Crystal & Symmetry & Case & measured & Method & Remark & Result \\
\hline
SnSi$_4$C$_2$Ge$_3$ & Cm & neutral Ge self-interstitial (Ge$_{\mathrm{i}}$), 30-atom simulation cell, with respect to the elemental phases & - & r2SCAN+SOC & doubtful: it includes the strain energy of another functional's geometry & defect formation energy 2.4 eV \\
CdCl2-type NiCl$_2$ & - & Cl-site Se (Se$_{\mathrm{Cl}}$), biaxial ε$_∥$ = -2% on (0001), 12.5% Se & undoped NiCl2 (R-3m): band gap = 4.7 eV & r2SCANh & doubtful & calculated widest gap near the Fermi level 1.358 eV; calculated gap between filled and empty levels 0.000 eV \\
Al$_7$P$_6$As & Cm & neutral Al vacancy (V$_{\mathrm{Al}}$) (site 4 of 7), 42-atom simulation cell & - & r2SCAN+rVV10 & doubtful: the moment doesn't fit the electron count, so bands are partly filled on this k-mesh & net spin moment of the cell 2.268 μB; largest spin moment on one atom 0.279 μB \\
wurtzite CdTe(11-20) surface & P6$_3$mc & film 4.7 angstroms in thickness & CdTe (F-43m): ionisation energy = 5.8 eV & PBEsol & - & ionization energy 5.6 eV \\
TaVH & Cm & - & - & PET-OMat-S (machine-learned potential) & - & bulk modulus 175 GPa \\
(11-20)-oriented trigonal InGaAl2P4 surface & P3m1, No. 156 & 5.9 Å thick film & - & SCAN & - & calculated band gap 1.4 eV \\
TaNbSi$_2$C$_4$ & P-42m & - & - & PET-OMat-S (machine-learned potential) & - & energy of mixing from NbSiC2 and TaSiC2 in the P-4m2 structure 1.547 meV/atom \\
t-HfO$_2$(100) surface & - & film 3.5 angstroms in thickness & - & r2SCAN & - & mean distance to the nearest neighbour 1.977 Å; distance between the film's outermost nuclei 1.870 Å; shortest distance between two atoms 1.977 Å \\
Cs$_2$IBr & I4/mmm & Br-site S (S$_{\mathrm{Br}}$), -0.8% (001) epitaxial strain, dopant fraction 1/8 & - & PBEsol & - & lattice constant a 6.165 Å; lattice constant c 8.844 Å; mean distance from the doped site to its 8 nearest neighbours 3.773 Å; change in volume per atom 0.155 % \\
TiMoTe$_4$ & C2/m & 2D sheet, 2 monolayers & - & LDA & - & work function 5.3 eV \\
hexagonal Na3Bi & P63/mmc & - & Na3Bi (monolayer (single triple layer), (001) oriented, P63/mmc): band gap = 0.44 eV (monolayer, film, 5 K, scanning tunnelling spectroscopy) & HSEsol & - & calculated widest gap near the Fermi level 0.240 eV; calculated gap between filled and empty levels 0.240 eV \\
In2GaAsSb2 & Imm2 & (010) surface, 6.7 Å film & - & rVV10 & doubtful: it includes the strain energy of another functional's geometry & surface energy 0.6 J/m2 \\
CoNiSi$_4$ & P4/mmm & - & - & PBEsol & - & density of states within about 0.4 eV of the Fermi level 0.185 states/eV per atom \\
GaAlO$_3$ & R32 & O-site P (P$_{\mathrm{O}}$) (site 1 of 2), 1/24 substitution & GaAlO3 (alloy, R-3c): band gap = 6.45 eV (film, XPS energy-loss onset) & HSE06@PBE & doubtful & calculated widest gap near the Fermi level 1.851 eV \\
Janus PtSSe & P3m1 & 2D sheet, 1L & - & PBE+D3(BJ) & - & cleavage energy 0.6 J/m2 \\
wolframite-type ScTaO$_4$(001) surface & - & film 7.7 angstroms in thickness & - & PBE & - & mean distance to the nearest neighbour 1.937 Å; distance between the film's outermost nuclei 6.810 Å; shortest distance between two atoms 1.855 Å \\